First-principles data

* NaAgHfTe₃ (space group P2₁/m): r²SCAN+rVV10 ΔE_f -0.8 eV per atom
* ordered Rb₀.₅Na₀.₅FeCl₃ (space group C2/c): r²SCAN+U+rVV10 ΔE_f -1.6 eV per atom
* FeAl₅ (space group Pmma): r2SCAN ΔE_f -0.1 eV per atom
* Zr₂NbPd (space group P4/mmm): r2SCAN ΔE_f -0.3 eV per atom
* Sn₂Se₃ (space group R3̄c): r²SCAN+rVV10 ΔE_f -0.3 eV per atom
* Ti₃Ru₄Si (space group R3̄m): r2SCAN ΔE_f -0.9 eV per atom
* Ba₃Ca₂(PO₄)₃F (space group P6₃/m): r2SCAN ΔE_f -3.2 eV per atom
* Sr2BeGe2O7 (space group P-421m): r2SCAN ΔE_f -2.6 eV per atom
* CaIn2CrF6 (space group Pmmn): r²SCAN+U ΔE_f -2.7 eV per atom
* ScPdAs (space group P6̄2m): r2SCAN ΔE_f -1.2 eV per atom
* eta-carbide W₃Mn₃C: r2SCAN ΔE_f 0.0 eV per atom
* Ni₃PtSi₄ (space group Pm): r2SCAN ΔE_f -0.5 eV per atom
* TlMnF3 (space group Pm-3m): r²SCAN+U ΔE_f -2.6 eV per atom
* Fr₂LiAlP₂ (space group Ibam): r²SCAN+rVV10 ΔE_f -0.7 eV per atom
* Rb2GdTmS4 (space group P-3m1): r²SCAN+rVV10 ΔE_f -2.2 eV per atom
* Rb3GdF6 (space group C2/m): r2SCAN ΔE_f -3.5 eV per atom
* NaVP₂Se₆ (space group C2): r²SCAN+rVV10 ΔE_f -0.6 eV per atom
* Ta₃W₂Mo₄ (space group P3̄m1): r2SCAN ΔE_f -0.1 eV per atom
* ordered Cs₀.₅Li₀.₅RuO₄ (space group C2/m): r2SCAN ΔE_f -1.2 eV per atom
* TlBaLaBr₆ (space group P3̄1c): r²SCAN+rVV10 ΔE_f -2.0 eV per atom
* V₆WCr₅ (space group Cmmm): r2SCAN ΔE_f 0.0 eV per atom
* YZr3F15 (space group P-1): r2SCAN ΔE_f -4.1 eV per atom
* MgSb₂Se₄ (space group Cmc2₁): r²SCAN+rVV10 ΔE_f -0.6 eV per atom
* Y₄As₃Se (space group I4/mmm): r2SCAN ΔE_f -1.9 eV per atom
* BaV₂O₆ (space group P3̄1m): r2SCAN ΔE_f -2.7 eV per atom; vs expt.: BaV2O6 (C222): formation enthalpy = -2280 kJ/mol, or -2.63 eV/atom (298 K, thermochemical tables)
* YCo₉Si₄ (space group I4/mcm): r2SCAN ΔE_f -0.4 eV per atom
* ReC₂O₂I₂ (space group R3̄): r²SCAN+rVV10 ΔE_f -0.5 eV per atom
* Mn₂Pt₅In (space group Pbam): r2SCAN ΔE_f -0.6 eV per atom
* TiFeCo2 (space group P4/mmm): r2SCAN ΔE_f -0.3 eV per atom
* Ag3OsBr2F6 (space group C2/m): r2SCAN ΔE_f -1.4 eV per atom
* Zr₃PtC (space group Imma): r2SCAN ΔE_f -0.9 eV per atom
* Sr₂LaAgSe₄ (space group P2/m): r²SCAN+rVV10 ΔE_f -1.9 eV per atom